How well do first-principles methods describe beta-ZrSi?

Volume: calculated: PET-OMat-S (machine-learned potential) 17.71 Å³/atom; PET-MAD-S 1.6 (machine-learned potential) 17.69 Å³/atom; MACE-MPA-0 (machine-learned potential) 17.58 Å³/atom; HISS 17.33 Å³/atom; optB88-vdW 17.79 Å³/atom; r²SCAN+D3(BJ)-ATM 17.44 Å³/atom; PET-OMAD-S (machine-learned potential) 17.28 Å³/atom; the RPA on the volume (on r²SCAN's orbitals) 17.48 Å³/atom; LDA 16.91 Å³/atom; HSE06 17.44 Å³/atom; r²SCAN 17.62 Å³/atom; GGA-PBEsol 17.24 Å³/atom; WC 17.37 Å³/atom; GGA-PBE 17.71 Å³/atom | expt.: 17.49 Å³/atom (diffraction)